## ferroelectric LiTaO3 in R3c
PET-OMAD-S (machine-learned potential) results
volume: 10.5 Å3/atom
observed: volume = 10.56 Å³/atom (diffraction)

## tetragonal ThRu2Ge2 in I4/mmm
r2SCAN+rVV10 results
volume: 18.1 Å3/atom

## tetragonal Cu2Ga2SeS3 in I4/mmm
r2SCAN meta-GGA results
volume: 16.5 Å3/atom

## triclinic Al4In2WO12 in P1
DFT (PBEsol) results
volume: 10.3 Å3/atom

## HgCd2ZnO4 in P3m1
DFT (PBEsol) results
volume: 15.2 Å3/atom

## Cd2ZnS3 in P3m1
DFT (PBE) results
volume: 23.9 Å3/atom

## Hf4ZrC4N in Imm2
rev-vdW-DF2 results
volume: 12.4 Å3/atom

## trigonal In3PSb2 in P3m1
PET-MAD-S 1.6 (machine-learned potential) results
volume: 31.7 Å3/atom

## tetragonal Ba2ZrTiO6 in P4mm
DFT (PBEsol) results
volume: 13.7 Å3/atom

## tetragonal CsNa3 in P4/mmm
MACE-MPA-0 (machine-learned potential) results
volume: 53.1 Å3/atom

## cubic Sn3SiC4 in P-43m
DFT (PBEsol) results
volume: 14.3 Å3/atom

## monoclinic Zr2CN in C2/m
MACE-MPA-0 (machine-learned potential) results
volume: 12.7 Å3/atom

## cubic Cd3HgTe4 in P-43m
Stillinger-Weber (force field) results
volume: 33.9 Å3/atom

## rhombohedral Cs2HF in R-3m
SevenNet-0+D3(BJ) (machine-learned potential) results
volume: 30.5 Å3/atom

## barite-type BaSeO4
DFT (PBE) results
volume: 16.6 Å3/atom
observed: volume = 15.63 Å³/atom (293 K, diffraction)

## tetragonal SiGe5 in I-4m2
DFT-LDA results
volume: 21.4 Å3/atom

## monoclinic Li2Ag5 in C2/m
PET-OMAD-S (machine-learned potential) results
volume: 16.1 Å3/atom

## GaAl4PAs4 in R3m
DFT (PBE) results
volume: 23.0 Å3/atom

## rhombohedral Si2CGe in R3m
DFT (PBE) results
volume: 15.3 Å3/atom

## monoclinic Al2Ga4Se3S3 in Cm
PBE+D3(BJ) results
volume: 23.0 Å3/atom

## rhombohedral B6P in R-3m
r2SCAN meta-GGA results
volume: 8.7 Å3/atom

## θ-Al2O3 in C2/m
SevenNet-0 (machine-learned potential) results
volume: 9.6 Å3/atom
observed: volume = 9.37 Å³/atom (diffraction)

## alpha-NaS in P-62m
DFT (PBEsol) results
volume: 21.9 Å3/atom
observed: NaS (R-3m): volume = 26.23 Å³/atom (diffraction)

## Ga in R-3m
DFT (PBEsol) results
volume: 22.0 Å3/atom
observed: Ga (Cmcm): volume = 18.68 Å³/atom (257 K, diffraction)

## rhombohedral Bi2ScTiO6 in R3
optB86b-vdW results
volume: 12.8 Å3/atom

## orthorhombic Hf4CN in Cmmm
DFT (PBEsol) results
volume: 15.5 Å3/atom

## monoclinic W2MoSi6 in C2/m
MACE-MPA-0 (machine-learned potential) results
volume: 13.5 Å3/atom

## Janus PtSSe
PBE+D3(BJ) results
volume: 18.4 Å3/atom

## tetragonal KInTe2 in I4/mcm
PBEsol+D3(BJ) results
volume: 30.6 Å3/atom
observed: volume = 33.78 Å³/atom (296 K, diffraction)

## monoclinic Sc5AlN6 in C2/m
SevenNet-0 (machine-learned potential) results
volume: 11.0 Å3/atom

## hexagonal BN in P-6m2
DFT-LDA results
volume: 8.6 Å3/atom
observed: BN (F-43m): volume = 5.91 Å³/atom (diffraction)

## tetragonal LuBiV2O8 in I-4
r2SCAN meta-GGA results
volume: 12.1 Å3/atom